DFT results

Within optB88-vdW, W2Mo2Se3Te5 [Pm] (+1.5% uniaxial strain along [010], other dimensions held) is found to have a density of states within about 0.4 eV of the Fermi energy of 0.335 states/eV per atom.
Within RPBE, Ge2SSe [R-3m] is found to have a computed bandgap of 0.00 eV. Experimentally, Ge2SSe (alloy, Pnma) has a band gap of 1.28 eV (optical absorption).
YSc2InN4 [I4/mmm] (+2.25% uniaxial strain along [100], other dimensions held) was studied in PET-MAD-S 1.6 (machine-learned potential) (remark: without LO-TO splitting), where its highest phonon wavenumber at q = 0 (without LO–TO splitting) equals 535 1/cm.
Within PBE+D3(BJ), Na4SrSe2F2 [P4/mmm] is found to have an atomic volume of 27.0 Å3/atom.
GeSiO4 [C2] (+1.5% biaxial strain in the (001) plane, other dimensions held) was studied in PET-OMat-S (machine-learned potential), where its ΔE vs. the undeformed cell equals 1.661 meV/atom and its mean in-plane normal stress in the tension-positive convention equals 1.052 GPa.
Within MACE-MPA-0 (machine-learned potential), Fe9PtSn2 [Cmmm] (+3.6% uniaxial strain along [100]) is found to have an atomic volume of 13.8 Å3/atom.
CoAgAl [I4mm] (+1.6% uniaxial strain along [001]) was studied in r2SCAN meta-GGA (remark: doubtful), where its density of states within about 0.2 eV of the Fermi energy equals 0.455 states/eV per atom.
Mn2SeTe [P-6m2] was studied in DFT (PBE), where its unit-cell parameter a equals 3.922 angstrom, its unit-cell parameter c equals 6.338 angstrom, its crystal density equals 6.224 g/cm3, its average nearest-neighbour interatomic distance equals 2.733 angstrom, its shortest Te–X distance (X in the first shell) equals 2.829 angstrom and its longest center-to-vertex distance in the Te coordination polyhedron equals 2.829 angstrom.
Co4PtGe [P-6m2] was studied in DFT-LDA, where its density of states within about 0.2 eV of the Fermi energy equals 1.332 states/eV per atom, its electron spin polarization in an energy window around EF equals -54.82 % and its highest spin magnetic moment among all atomic sites equals 1.577 μB.
Within rSCAN, CaAl2 [P6/mmm] (started as P-3m1) (remark: doubtful: it includes the strain energy of another functional's geometry) is found to have a heat of formation of -0.31 eV per atom. Measurements on CaAl2 (Fd-3m) find a formation enthalpy of -100 kJ/mol.
Nb2Co3Ag [R-3m] was studied in DFT-LDA, where its density of states within about 0.2 eV of the Fermi energy equals 1.925 states/eV per atom, its electron spin polarization in an energy window around EF equals -21.61 % and its highest spin magnetic moment among all atomic sites equals 1.086 μB.
InNaS [P4/mmm] was studied in DFT-LDA, where its atomic volume equals 25.3 Å3/atom.
MoO2 (molybdenum dioxide) [I4_1/amd] was studied in SCAN, where its net magnetic moment μ equals 0.67 Bohr magnetons per atom.
Within PET-MAD-S 1.6+D3(BJ) (machine-learned potential), Ti4AlN3 MAX phase (+1.5% uniaxial strain along [0001]) is found to have a ΔE vs. the undeformed cell of 2.356 meV/atom and a longitudinal stress in uniaxial tension (+) or compression (−) of 4.576 GPa.
YSc2In2N5 [Imm2] (+1% biaxial strain in the (001) plane) was studied in r2SCAN meta-GGA, where its atomic volume equals 12.8 Å3/atom.
Within PET-MAD-S 1.6 (machine-learned potential), ordered Si0.5Ge0.5 [R-3m] (+1% uniaxial strain along [11-20]) is found to have a ΔE vs. the undeformed cell of 0.803 meV/atom and a longitudinal stress in uniaxial tension (+) or compression (−) of 1.202 GPa.
α-NiS [P63/mmc] (+2% biaxial strain in the (0001) plane) was studied in rSCAN, where its density of states within about 0.2 eV of the Fermi energy equals 0.635 states/eV per atom, its average Fermi velocity equals 3.555 10⁵ m/s, its ΔE vs. the undeformed cell equals 7.225 meV/atom and its mean in-plane normal stress in the tension-positive convention equals 4.736 GPa.
Within r2SCAN meta-GGA, Ca3GeS [Imma] (-3% uniaxial strain along [010]) is found to have a computed minimum direct band gap of 0.841 eV.
magnetite (iron(II,III) oxide) [Fd-3m] was studied in CHGNet 0.3.0 (machine-learned potential) (remark: not the ground state), where its atomic volume equals 11.1 Å3/atom. Experimentally, it has a volume of 10.54 Å³/atom (12 K, diffraction).
Within DFT (PBE), InGaN2 [R3m] is found to have a computed bandgap of 0.25 eV. Measurements on In0.5Ga0.5N (alloy, wurtzite, P63mc) find a band gap of 1.75 eV (film, 295 K, optical absorption).
Within DFT (PBE), eta-carbide Mo6Ni6C is found to have a heat of formation of -0.10 eV per atom.
Ga4P2AsSb [Cm] was studied in PET-MAD-S 1.6 (machine-learned potential), where its bulk modulus equals 65 GPa.
Within SevenNet-l3i5 (machine-learned potential), In6P3As2Sb [P-4m2] (+4.5% shear strain between [100] and [001]) is found to have a ΔE vs. the undeformed cell of 5.328 meV/atom and a shear stress of 1.306 GPa.
Within DFT (PBE), a sheet of GeSb2Se2Te2 is found to have a computed bandgap of 0.27 eV.
Cd3HgZn2Te6 [P3m1] (at 6 GPa) was studied in SCAN, where its reciprocal of the direction-averaged inverse hole effective mass equals 0.178 m0.
KBiO2 [R-3m] (at 5 GPa) was studied in HSE06@PBE, where its computed bandgap equals 1.89 eV.
Within DFT (PBEsol), wurtzite zinc selenide (remark: without LO-TO splitting) is found to have a highest phonon wavenumber at q = 0 (without LO–TO splitting) of 218 1/cm. In the lab, ZnSe (zincblende, F-43m) shows a highest zone-centre phonon of 207 cm⁻¹ (Raman scattering).
Within r2SCAN meta-GGA, wurtzite boron nitride (+3% uniaxial strain along [0001]) is found to have a lowest ω_opt(Γ) (< 0 if imaginary) of 479.8 1/cm and a one-third of the trace of the high-frequency dielectric tensor of 4.516. In experiments on unstrained BN (phase not stated), the electronic permittivity is 4.5 (optical dielectric constant).
TiSiO4 (titanium orthosilicate) [Cmmm] was studied in MS2, where its computed bandgap equals 1.50 eV.
Within DFT (PBEsol), Al3Ni2 [R-3m] (+1% biaxial strain in the (11-20) plane) is found to have an atomic volume of 13.5 Å3/atom.
YLuO3 [P3m1] (+2.4% uniaxial strain along [0001], other dimensions held) was studied in DFT (PBEsol), where its average nearest-neighbour interatomic distance equals 2.230 angstrom, its shortest Y–X distance (X in the first shell) equals 2.183 angstrom and its longest center-to-vertex distance in the Y coordination polyhedron equals 2.513 angstrom.
Within SevenNet-0 (machine-learned potential), CrNbO4 (chromium niobate) [Cmcm] is found to have a lowest ω_opt(Γ) (< 0 if imaginary) of 111.5 1/cm.